DFT results

zinc silicon nitride (ZnSiN₂) in P3m1, biaxial ε∥ = +1.2%, (0001) plane; PBE+D3; average volume per atom: 10.8 Å3/atom
LiTaO3 in Cmcm, -2% biaxial strain in the (100) plane; PET-OMAD-S (machine-learned potential); average volume per atom: 13.5 Å3/atom; vs experiment: unstrained LiTaO3 (R3c): volume 10.56 Å³/atom (diffraction)
Hf₂AgCd in P4mm, biaxial ε∥ = +1.5%, (001) plane; DFT (PBEsol); average volume per atom: 20.1 Å3/atom
Sr2PbZrO6 in P4/mmm, at 3 GPa; MACE-MPA-0+D3(BJ) (machine-learned potential); average volume per atom: 14.6 Å3/atom
Ti2VMoN2 in Imm2, +2% uniaxial strain along [010]; r2SCAN meta-GGA; average volume per atom: 12.0 Å3/atom
La3YO6 in P3m1; DFT-LDA; average volume per atom: 14.9 Å3/atom
zirconium nitride (ZrN) in P6₃/mmc, biaxial ε∥ = +0.8%, (0001) plane; DFT (PBEsol); average volume per atom: 11.9 Å3/atom; vs experiment: unstrained ZrN (Fm-3m): volume 11.99 Å³/atom (diffraction)
Mn₂Se₃ in R3̄; PET-OMat-S (machine-learned potential); average volume per atom: 20.8 Å3/atom
TiCrO₃ in R3c; DFT-LDA; average volume per atom: 9.4 Å3/atom
ordered Si₀.₅Ge₀.₅C₇ in Imm2, biaxial ε∥ = -1.5%, (001) plane; PET-OMAD-S (machine-learned potential); average volume per atom: 6.8 Å3/atom
WMoTa₂S₈ in P3m1, at 3 gigapascals; rev-vdW-DF2; average volume per atom: 17.7 Å3/atom
CdZnO2 in P3m1; DFT (PBE); average volume per atom: 14.5 Å3/atom
cubic perovskite barium zirconate, at 6 gigapascals; PET-OMat-S (machine-learned potential); average volume per atom: 14.6 Å3/atom; vs experiment: BaZrO3 (Pm-3m) at ambient pressure: volume 14.73 Å³/atom (diffraction)
CLYC (CLYC), biaxial ε∥ = -0.5%, (110) plane; MACE-MPA-0 (machine-learned potential); average volume per atom: 30.0 Å3/atom; vs experiment: unstrained Cs2LiYCl6 (Fm-3m): volume 28.82 Å³/atom (diffraction)
Rb3CsCl3I in Pm-3m, -1% uniaxial strain along [110]; DFT-LDA; average volume per atom: 37.4 Å3/atom
Cu₃S₂ in P4mm; PET-OMAD-S (machine-learned potential); average volume per atom: 14.5 Å3/atom